| compound | space group | case | method | remark | result | experiment |
|---|---|---|---|---|---|---|
| HfO8Ti2V | P-1 | - | AM05 | doubtful: it includes the strain energy of another functional's geometry | energy of mixing from Ti3VO8 and Hf3VO8 in the C2/m structure 13.40 meV/atom | - |
| yttrium orthoaluminate (YAlO3) | R-3c | (11-20) surface plane, t_film = 10.6 Å | DFT (PBEsol) | - | electron affinity 2.54 eV | - |
| ZrN | P63/mmc | - | PET-OMAD-S (machine-learned potential) | - | volume 11.7 Å³ per atom | ZrN (Fm-3m): volume 11.99 Å³/atom (diffraction) |
| Br5Cs2GeIPb | I4mm | - | DFT (PBE) | - | mean electron mass 0.16 electron masses | - |
| Cd2MgTe3 | Imm2 | (010) surface plane, t_film = 20.6 Å | DFT (PBEsol) | - | electron affinity 4.07 eV | - |
| O4TaTi | Pmn2_1 | - | SevenNet-l3i5 (machine-learned potential) | - | volume 11.5 Å³ per atom | - |
| Al2Ga3P5 | Cm | neutral Ga-on-Al antisite defect (site 1 of 2), vs. pure elements, 30 atoms/cell | DFT (PBE) | doubtful: it includes the strain energy of another functional's geometry | defect formation energy 0.47 eV | - |
| W2Se3Te | Cm | neutral W-on-Te antisite, 24-atom cell, from the pure elements | rVV10 | - | defect formation energy 4.46 eV | - |
| cadmium chloride (CdCl2) | R-3m | 2D sheet, 1-layer-thick film | PBE+D3(BJ) | - | cleavage energy 0.19 J/m² | - |
| InGa2N3 | I-4m2 | neutral Ga vacancy, under +2% of biaxial strain in the (001) plane (on the ordered crystal's own axes), 30-atom cell | HSE06@PBE | - | calculated gap between filled and empty levels 0.485 eV; net spin moment of the cell 3 μB; largest spin moment on one atom 0.241 μB | - |
| Ge2PbSn | Pmn2_1 | (100) surface plane, t_film = 8.8 Å | DFT (PBEsol) | doubtful | density of states within about 0.2 eV of the Fermi level 0.159 states/eV per atom | - |
| Al4CdSe8Zn | C2 | - | PET-OMAD-S (machine-learned potential) | - | volume 24.4 Å³ per atom | - |
| titanium trisulfide (TiS3) | P2_1/m | P substituting for S (site 2 of 3), 1-in-24 replacement | PBE+D3(BJ) | - | substitution energy 2.07 eV | - |
| 4H-gallium selenide | - | 2D sheet, 2-layer | PBE+D3(BJ) | - | hole mass (harmonic mean over directions) 2.064 m_e | - |
| Mg5Hg3 | P63/mcm | - | LAK | - | density of states within about 0.4 eV of the Fermi level 0.275 states/eV per atom | - |
| sinoite (disilicon dinitride oxide) | - | (110) surface plane, t_film = 18.9 Å | HSE06@PBE | - | electron affinity 2.38 eV | - |